C4Cl4S3 (space group P-1) by r²SCAN+rVV10 -> atomic volume 20.4 A^3/atom [expt.: volume 21.18 Å³/atom (180 K, diffraction)]
SnPb2SrTe3S (space group Pm), uniaxial strain ε = +2% along [100] by B3LYP -> calculated min. direct gap 1.753 eV
LiTiSe2 (space group P-3m1), at 4 GPa by PBEsol+DMFT -> largest screened d-shell local moment in the paramagnetic phase 0.295 Bohr magnetons, maximum instantaneous local moment of a d shell 1.575 Bohr magnetons, quasiparticle mass enhancement 1.326
AlCoRhMn (space group F-43m) by HSE06 -> net spin moment 1.32 μB/atom
Sn2InSb3 (space group Cmcm) by PBEsol -> atomic volume 28.0 A^3/atom
NiO (space group R-3m) by PBEsol+SOC -> highest spin moment of any atom 1.261 Bohr magnetons, maximum absolute site-resolved orbital moment m_orb 0.121 Bohr magnetons [expt.: ordered moment 2 μB (rhombohedral, for Ni, neutron diffraction)]
CdAg (space group Pm-3m), +2.25% equibiaxial strain in (001), other strain components zero by PBEsol -> density of electronic states g(E) within roughly 0.2 eV on either side of the Fermi level 0.262 states/eV per atom, ⟨v_F⟩ 15.00 10⁵ m/s, ΔE vs. the undeformed cell 10.34 meV/atom, direction-averaged in-plane stress σ_ip (positive for tension) 3.977 GPa
C8H22N2O20 (space group P-1), pressure: 1.5 GPa by r²SCAN+D3(BJ) (remark: doubtful: the cell's symmetry or starting geometry may have kept it from a lower structure) -> average electron effective mass 7.90 m₀
AlCuAg2 (space group P4/mmm) by PET-OMat-S (machine-learned potential) -> E_form -0.04 eV/atom
In5Ag8Ni (space group Amm2), pressure: 10 GPa by r²SCAN -> atomic volume 17.0 A^3/atom
Cu3Co3Sb2 (space group Amm2) by vdW-DF2 -> net spin moment 0.34 μB/atom
CaCu2Sn2 (space group C2/m) by revTPSS (remark: doubtful: it includes the strain energy of another functional's geometry) -> E_form -0.35 eV/atom